DFT results

compound; symmetry; system; functional; V/N [Å³ per atom]; experiment
CdZnO₂; P3m1; -0.75% isotropic strain within the (0001) plane; PET-OMat-S+D3(BJ) (machine-learned potential); 14; -
KLaHfSnO6; P4mm; +1.2% biaxial strain in the (001) plane; DFT (PBEsol); 14; -
Zr₂OsCu; P4/mmm; +0.8% uniaxial strain parallel to [110]; DFT (PBE); 18; -
Ge₂Al₂Te₅; P3̄m1; -; rVV10; 28; -
KLaSn₂O₆; P4/mmm; +2% uniaxial strain parallel to [001]; CHGNet 0.3.0+D3(BJ) (machine-learned potential); 14; -
Li₂PdGa; F4̄3m; -; vdW-DF2; 16; -
GaC₂N; P222₁; -; DFT (PBEsol); 8; -
In₇AlN₈; Cm; -; r2SCAN meta-GGA; 15; -
InAlSb2; P3m1; -; DFT (PBE); 33; -
Si3Ge2; R-3m; -; rVV10; 18; -
HgSnSeTe; Ima2; -; SevenNet-0 (machine-learned potential); 30; -
BN; F4̄3m; -0.8% isotropic strain within the (001) plane; GFN1-xTB (tight binding); 6; unstrained BN (F-43m): volume 5.91 Å³/atom (diffraction)
Cs2HgTiF6; Fm-3m; at 3 GPa; PET-OMat-S (machine-learned potential); 21; -
Mg₃SSeTe; P3m1; -0.5% uniaxial strain parallel to [112̄0]; CHGNet 0.3.0 (machine-learned potential); 28; -
hcp Fe; P6₃/mmc; -; SevenNet-l3i5 (machine-learned potential); 10; Fe (Im-3m): volume 11.78 Å³/atom (298 K, diffraction)
RbAgCuBr₄; P4₂/mmc; -; MACE-MPA-0 (machine-learned potential); 36; -